Calculated properties

Q: What does HSE06@PBE give for a two-dimensional crystal of orthorhombic germanium(II) selenide (1L nanosheet)?
A: The electron affinity χ is 3.17 eV.
In experiments on GeSe (Pnma), the electron affinity is 4.27 eV (ionisation energy less the band gap).

Q: What does PBE give for the (100) surface plane of LuOs₂Si₂ (I4/mmm, No. 139) (d_slab = 8.2 Å)?
A: The electronic density of states near the Fermi level (within about 0.2 eV) is 0.848 states/eV per atom.